Simulation summary

DFT (PBEsol) run on SrAu2SiS3Se (P1) finished: density = 6.067 g/cm³, mean distance to the nearest neighbour = 2.319 Å, lattice constant a = 6.203 Å, lattice constant b = 6.237 Å, lattice constant c = 6.357 Å, mean distance from the Au site to its 5 nearest neighbours = 2.756 Å
r²SCAN+rVV10 run on LaIr2B2 (Fddd) finished: calculated band gap = 0.00 eV
r²SCAN+D3(BJ)-ATM run on rubidium silver titanium selenide (Rb2Ag2TiSe4) (C222) finished: static dielectric constant = 8.9
rVV10 run on titanium tin sulfide (TiSnS4) (P3m1), (0001) in-plane biaxial strain of -2% (remark: without LO-TO splitting) finished: highest zone-center phonon frequency = 364 cm-1
r²SCAN+D3(BJ) run on CaCdO2 (P4/mmm) finished: volume = 13.2 Å³/atom
rev-vdW-DF2 run on ScPt (Cmcm) finished: volume = 18.5 Å³/atom; vs expt.: ScPt (Pm-3m): volume = 17.48 Å³/atom (diffraction)
AM05 run on AgCu2Al2 intermetallic (P3m1) finished: density of states within about 0.2 eV of the Fermi level = 0.248 states/eV per atom
DFT (PBEsol) run on SrCaMgAsSb (Cmc21) finished: volume = 28.8 Å³/atom
vdW-DF-C09 run on 2H-SnS2 (P-3m1), +1.5% shear strain between [11-20] and [1-100] finished: calculated smallest direct gap = 1.225 eV; vs expt.: unstrained SnS2 (CdI2 type, P-3m1): smallest direct gap = 2.88 eV (single crystal, forbidden direct transitions, optical absorption)
DFT (r2SCAN) run on Ag2AuIn (P4/mmm) finished: density = 11.88 g/cm³, mean distance to the nearest neighbour = 2.901 Å, lattice constant a = 4.102 Å, lattice constant c = 4.382 Å, mean distance from the Ag site to its 12 nearest neighbours = 2.968 Å
DFT (PBEsol) run on In2Al2P3As (R3m), +2% strain along [0001], no Poisson relaxation (remark: doubtful) finished: mean electronic relative permittivity = 10.33, long-wavelength refractive index (mean over directions) = 3.214
SevenNet-l3i5 (machine-learned potential) run on sodium pentasulfide (C2/m) finished: volume = 22.4 Å³/atom; vs expt.: Na2S5 (Pnma): volume = 23.19 Å³/atom (diffraction)
PBEsol+D3(BJ) run on Ba2MgIn3 intermetallic (Cm) finished: density of states within about 0.2 eV of the Fermi level = 0.560 states/eV per atom
DFT (PBEsol) run on Cs2SnP2 (Ibam) finished: volume = 36.2 Å³/atom
PET-OMat-S (machine-learned potential) run on Cs3CuF6 (P-1), at 4 GPa (remark: without LO-TO splitting) finished: highest zone-center phonon frequency = 478 cm-1
DFT (PBEsol) run on spinel magnesium orthosilicate, uniaxial strain ε = -3% along [111] finished: energy relative to the unstrained cell = 8.612 meV/atom, uniaxial stress, positive in tension = -9.404 GPa
PBEsol+DMFT run on antiperovskite Mn4N (Pm-3m) finished: largest lasting moment of a d shell in the paramagnet = 3.862 μB, largest instantaneous moment of a d shell = 3.954 μB
DFT (r2SCAN) run on TaVMoRu intermetallic (P4mm) finished: lowest optical phonon at the zone centre (negative if imaginary) = 128.9 cm⁻¹
DFT (r2SCAN) run on copper chromium indium oxide (Cu2CrInO4) (C2/m) (remark: not the ground state) finished: net magnetic moment = 0.00 μB/atom
BLYP run on niobium disulfide (P42/mnm), pressurized to 2.5 GPa finished: volume = 21.3 Å³/atom
PET-MAD-S 1.6 (machine-learned potential) run on Ti2VC2Si (P3m1) (remark: without LO-TO splitting) finished: highest zone-center phonon frequency = 646 cm-1
optB88-vdW run on lanthanum aluminum sulfide (La3AlS) (Pm-3m) finished: lowest optical phonon at the zone centre (negative if imaginary) = -36.72 cm⁻¹
DFT (r2SCAN) run on VCo3Al2 (P4/mmm) finished: density of states within about 0.4 eV of the Fermi level = 0.542 states/eV per atom, spin polarisation near the Fermi level = 69.31 %, highest zone-centre vibration of the computed cell = 373.9 cm⁻¹, largest spin moment on one atom = 1.022 μB
DFT-LDA run on LiMgPdSn intermetallic (F-43m) finished: volume = 16.0 Å³/atom; vs expt.: volume = 16.54 Å³/atom (diffraction)